Calculations on Mn replacing Ir (site 2 of 2) in Ru-Ir compound Ru3Ir2 (#187) (25% Mn) with rev-vdW-DF2 yield a mean density of states in a window of roughly ±0.4 eV centred on E_F of 0.908 states/eV per atom.

With HSE06, we obtain for Cu substituting for Au in AuAg3 (I4/mmm) (1 in 8) a mean density of states in a window of roughly ±0.4 eV centred on E_F of 0.234 states/eV per atom.

Calculations on the (100) facet of gallium aluminum arsenide GaAl2As3 (#31) (6.0 Å film) with r2SCAN+SOC (remark: doubtful: it includes the strain energy of another functional's geometry) yield an E_surf of 0.86 J m-2.

Calculations on a neutral H interstitial defect in Ti4CrCN4 (#166) (40-atom cell) with PBEsol yield a mean density of states in a window of roughly ±0.4 eV centred on E_F of 0.393 states/eV per atom, a spin polarization ratio near the Fermi energy of 1.53 %, a total spin magnetic moment of the cell of 7.396 Bohr magnetons and a maximum local spin moment of 1.846 Bohr magnetons.

With PBEsol, we obtain for the Zr-Ni compound Zr3Ni (#63) a bulk modulus K of 113 GPa.

With r2SCAN+SOC, we obtain for a (001) film of Ti2Rh3 (about 8 Å thick) a vacuum work function of 4.32 eV.

With HSE06, we obtain for the (110) surface of HfTi3C2N2 (P4mm) (6.5 Å film) a calculated energy gap of 0.00 eV.

With SOGGA11, we obtain for the hafnium niobium titanium oxide HfNb2TiO8 (#6) a mean density of states in a window of roughly ±0.4 eV centred on E_F of 0.240 states/eV per atom.

Calculations on Sb replacing Mg in rubidium magnesium hydride Rb3MgH5 (#140) (1 in 4) with r2SCAN yield a total spin magnetic moment of the cell of 1 Bohr magnetons and a maximum local spin moment of 0.242 Bohr magnetons.

With r2SCAN, we obtain for the (010) facet of Rh-Cu compound RhCu5 (#12) (5.4 Å film) a mean density of states in a window of roughly ±0.2 eV centred on E_F of 0.565 states/eV per atom.

Calculations on a neutral Rb antisite on the K site in rubidium potassium magnesium hydride RbKMgH4 (#107) (63-atom cell, from the pure elements) with HSE06 (remark: doubtful: it includes the strain energy of another functional's geometry) yield an E_form of 0.08 eV.

Calculations on In2PAs(100) surface (#31) (4.2 Å film) with HSE06 yield an electron affinity χ of 3.33 eV.

Calculations on Cd replacing Ni in trinickel silicide (#221) (1 in 24) with PBEsol yield a mean density of states in a window of roughly ±0.4 eV centred on E_F of 0.491 states/eV per atom.

Calculations on the calcium platinum boride CaPt6B2 (#191) with PET-OMat-S (machine-learned potential) yield a C44 of 10.24 GPa and a ν_H of 0.389.

With PBEsol+DMFT, we obtain for In substituting for Ir in W6IrCo (Pm-3) (1 in 4) a max. long-lived d moment (PM state) of 0.418 Bohr magnetons and a maximum short-time (τ = 0) d-shell moment of 1.545 Bohr magnetons.

Calculations on the (100) facet of Sr-Ca-Zn compound SrCa2Zn2 (#65) (8.8 Å film) with SCAN+rVV10 yield a vacuum work function of 2.86 eV.

Calculations on a (001) film of MgIn8 (about 10 Å thick) with PBEsol (remark: doubtful) yield a mean density of states in a window of roughly ±0.2 eV centred on E_F of 0.388 states/eV per atom.

With HISS, we obtain for Au replacing Hg in mercury zinc oxide HgZn3O4 (#31) (1 in 4) a calculated max. energy gap near E_F of 1.608 eV, a calculated HOMO-LUMO energy gap ΔE_HL of 1.608 eV, a total spin magnetic moment of the cell of 1 Bohr magnetons and a maximum local spin moment of 0.421 Bohr magnetons.

Calculations on a neutral Ta vacancy (next to 8 Ta) in Ta10Nb3 (P-1) (26-atom cell) with r2SCAN+SOC yield a mean density of states in a window of roughly ±0.4 eV centred on E_F of 1.207 states/eV per atom.

Calculations on a neutral As vacancy (3-fold site) in AlB3P2As2 (P3m1) (32-atom cell, from the pure elements) with PBEsol yield an E_form of 2.08 eV.

With PBEsol, we obtain for the (110) surface of TiTaMoAl (P4mm) (11.5 Å film) a mean density of states in a window of roughly ±0.2 eV centred on E_F of 0.774 states/eV per atom.

Calculations on HfPt7 (C2/m) with r2SCAN yield a lattice constant a of 5.614 Å, a unit-cell parameter b of 5.614 Å and a lattice parameter c of 8.462 Å.

Calculations on the rubidium silver gold selenide RbAgAu2Se2 (#12) with r2SCAN yield a bulk modulus K of 14 GPa.

Calculations on Pb4SnSe2Te3 (#44) with PBEsol yield an E_form of -0.40 eV/atom.

Calculations on neodymium nitride (#225) with LDA+U yield a mean density of states in a window of roughly ±0.2 eV centred on E_F of 0.070 states/eV per atom, a spin polarization ratio near the Fermi energy of 20.19 % and a maximum local spin moment of 2.862 Bohr magnetons. Measurements on it find an ordered moment of 2.69 μB (for Nd, by neutron diffraction, on a powder).

Calculations on the (001) surface of CsHg2GaTe4 (I222) (4.7 Å film) with HSE06 yield a calculated energy gap of 2.82 eV.

With EAM (force field), we obtain for Pt2CoPdNi12 (Fmm2) a bulk modulus K of 185 GPa.

Calculations on a neutral Sc vacancy (13-fold site) in YSc2Zn (P4mm) (32-atom cell) with r2SCAN yield an average outward breathing displacement of the defect's nearest neighbours of 0.035 Å and a largest displacement of a host atom of 0.063 Å.

Calculations on Pb replacing Al in GaAl2P2As (#119) (10% Pb) with LDA yield a total spin magnetic moment of the cell of 0.993 Bohr magnetons and a maximum local spin moment of 0.203 Bohr magnetons.

Calculations on La6As3BiSb2 (#12) with SevenNet-l3i5 (machine-learned potential) yield a bulk modulus K of 54 GPa.

Calculations on Ba replacing Sr in Sr-Au-Al-Sn compound Sr2Au4AlSn3 (#115) (1 in 6) with PBEsol yield a mean density of states in a window of roughly ±0.4 eV centred on E_F of 0.397 states/eV per atom.

Calculations on a neutral Ti vacancy in Cr2TiO4 (C2/c) (28-atom cell) with r2SCAN+rVV10 yield a calculated max. energy gap near E_F of 0.655 eV and a calculated HOMO-LUMO energy gap ΔE_HL of 0.655 eV.